{"compound": "tetragonal Bi₂ClLaO₄", "space_group": "P4/mmm", "method": "DFT (r2SCAN)", "density ρ [g/cm³]": 7.62, "energy relative to competing phases [meV per atom]": -34, "cohesive energy of the solid [eV/atom]": 4.82}
{"compound": "trigonal Cu₁₈Ga₉GdIn₈O₃₆", "space_group": "P3̄m1", "method": "DFT (r2SCAN)", "remark": "the magnetic order is undecided", "highest magnetic moment on any atom [μB]": 6.82, "net magnetization [T]": 0.09, "FM stabilisation energy against the most favourable competing order [meV per magnetic atom]": 0.0}
{"compound": "CuMgGaSe3", "space_group": "Cc", "system": "(13-3) surface", "method": "r²SCAN+rVV10", "surface energy [J/m²]": 0.57}
{"compound": "o'-phosphorus(V) oxide (100)", "space_group": "Pnma", "method": "DFT (r2SCAN)", "valence band maximum below the vacuum level [eV]": 9.94}
{"compound": "monoclinic Ag₃Cs₄LiS₂Te₂ (001)", "space_group": "P2", "method": "HSE06, as a correction to r²SCAN+rVV10", "IP (HSE06) [eV]": 1.96, "HSE06 electron affinity of the most stable surface [eV]": -0.13}
{"compound": "RaRh2P4", "space_group": "I4/mmm", "method": "DFT (r2SCAN)", "bulk modulus B [GPa]": 115}
{"compound": "tetragonal P₂Ru₂Tb", "space_group": "I4/mmm", "method": "DFT (r2SCAN)", "bulk modulus B [GPa]": 173}
{"compound": "tetragonal AsCd₂I₃K₂", "space_group": "P4̄m2", "method": "r²SCAN+rVV10", "bulk modulus B [GPa]": 22}
{"compound": "triclinic AgLi₁₁Nb₄O₄₈Te₈Zr₄", "space_group": "P1", "method": "r²SCANh", "formation energy [eV/atom]": -2.10}
{"compound": "rhombohedral In₂₂MgS₄₈Sc₈Tc", "space_group": "R3", "method": "DFT (r2SCAN)", "shear modulus [GPa]": 31, "Young's modulus [GPa]": 82}
{"compound": "monoclinic Be₁₇Cs₂FeHf₁₈Te₁₈", "space_group": "C2", "method": "r²SCAN+rVV10", "bulk modulus B [GPa]": 31}
{"compound": "Zn2Sc3In5Sn2O18", "space_group": "P3", "method": "DFT (r2SCAN)", "V/N [Å3/atom]": 12.0}
{"compound": "triclinic CoFe₇Mo₁₂O₄₈", "space_group": "P1", "method": "r²SCAN+U", "shear modulus [GPa]": 28, "Young's modulus [GPa]": 59}
{"compound": "SiB2O5", "space_group": "P212121", "method": "hybrid DFT (HSE06)", "calculated direct band gap [eV]": 8.93}
{"compound": "K2Pd2V2OS7", "space_group": "P21", "method": "r²SCAN+U+rVV10", "density ρ [g/cm³]": 3.16}
{"compound": "HfNbC", "space_group": "P3m1", "method": "DFT (r2SCAN)", "remark": "the magnetic order is undecided", "highest magnetic moment on any atom [μB]": 0.12, "net magnetization [T]": 0.15, "modulus of the electron spin polarization P(EF) [%]": 32}
{"compound": "cubic Fe₅Sb₄Ti₄", "space_group": "P4̄3m", "system": "compare: mixture", "method": "DFT (PBEsol)", "volume calculated with the PBEsol functional [Å3/atom]": 15.54, "E_form at the PBEsol level [eV/atom]": -0.406, "maximum local magnetic moment (PBEsol) [μB]": 0.00}
{"compound": "tetragonal GaGe₂Sb (001)", "space_group": "I4̄2d", "method": "r²SCAN+rVV10", "surface energy [J/m²]": 0.85}
{"compound": "tetragonal BiOI", "space_group": "P4/nmm", "method": "r²SCAN+D4", "net magnetization [μB/atom]": 0.00}
{"compound": "Ca3Al2Hf2SiO12", "space_group": "I41/acd", "method": "PBEsol ΔSCF, scaled to measurement", "estimated E_abs (Ce³⁺, lowest 4f→5d) [eV]": 2.93}
{"compound": "tetragonal Hf₂MnPb₂", "space_group": "I4/mmm", "method": "DFT (r2SCAN)", "net magnetization [μB/atom]": 0.46}
{"compound": "trigonal La₂Pt₆Si", "space_group": "P3̄m1", "method": "DFT (r2SCAN)", "formation energy [eV/atom]": -1.08}
{"compound": "monoclinic Ag₃Hg₂Sc", "space_group": "C2/m", "method": "DFT (r2SCAN)", "formation energy [eV/atom]": -0.15}
{"compound": "Ba3NTe", "space_group": "Cmcm", "system": "(100) surface", "method": "DFT (PBEsol)", "electron work function [eV]": 2.13}